Calculated properties

## BaAl2B2O7 (R32), +1.5% biaxial strain in the (0001) plane
DFT (PBEsol) results
mean electron mass: 0.53 electron masses

## CuInSe2 (P6_3/mmc)
PBEsol+U results
remark: doubtful: the gap is so narrow that the bands may be inverted
mean electron mass: 0.11 electron masses
expt.: CuInSe2 (chalcopyrite, I-42d): electron mass 0.08 m_e (Shubnikov-de Haas effect)